DFT results

We ran HISS+SOC on β-Ni4Mo (101) (8.9 Å film) and found that its calculated E_gap is 0.00 eV. Measurements on bulk Ni4Mo (I4/m) find a band gap of 0 eV (metallic, no gap). When the neutral Sb self-interstitial in Au2NiSb6 (space group P-31m) (27-atom cell, from the pure elements) is calculated with r2SCAN+SOC (remark: doubtful: it includes the strain energy of another functional's geometry), the E_f is 1.08 eV. We ran SevenNet-l3i5 (machine-learned potential) on Ti4SiC2As (space group P-6m2) (remark: without LO-TO splitting) and found that its highest optical phonon frequency at Γ is 571 cm-1. When a neutral Rh vacancy defect (12-fold site) in Ga2PtRh3 (space group P2/m) (24-atom cell, from the pure elements) is calculated with PET-OMat-S (machine-learned potential), the E_f is 1.05 eV. We ran HISS on As on the Te site in 1T-silicon ditelluride (space group P-3m1) (1 in 36) (remark: doubtful) and found that its density of states N(E) averaged over approximately EF ± 0.4 eV is 0.260 states/eV per atom. When Ti3Se (space group I-4) is calculated with SevenNet-l3i5 (machine-learned potential), the lowest zone-center optical phonon frequency (negative if imaginary) is 57.05 cm-1. We ran DFT (r2SCAN) on Mn2SrSb2 (space group P-3m1) and found that its maximum site-projected spin moment is 4.380 Bohr magnetons. We ran hybrid DFT (HSE06) on a sheet of Hf2SnS5Se and found that its E_vac − E_VBM is 6.90 eV. When InZrSc (100) (space group I4mm) (8.2 Å film) is calculated with DFT (r2SCAN), the density of states N(E) averaged over approximately EF ± 0.2 eV is 1.045 states/eV per atom. When Sr on the In site (site 2 of 2) in bixbyite indium(III) oxide (1 in 16) is calculated with hybrid DFT (HSE06) (remark: doubtful: the run may have ended in a false, metastable or unconverged electronic or spin state), the calculated maximum gap around the Fermi energy is 2.438 eV, the calculated gap between the highest occupied and lowest unoccupied levels is 0.000 eV and the maximum site-projected spin moment is 0.127 Bohr magnetons. Experiment gives undoped In2O3 (Ia-3) a band gap of 2.6 eV (298 K, indirect). When the (10-10) surface of Co2Ga2Ge (space group P-3m1) (13.7 Å film) is calculated with DFT (PBEsol), the density of states N(E) averaged over approximately EF ± 0.2 eV is 0.759 states/eV per atom. When Sb on the Sn site in Sn2AlLa9 (space group P4/mmm) (1 in 4) is calculated with DFT (r2SCAN), the length of lattice vector a is 5.018 Å, the c lattice constant is 15.09 Å, the mean dopant–neighbour distance over the 12 closest atoms is 3.555 Å and the ΔV_atom/V_atom is -0.399 %.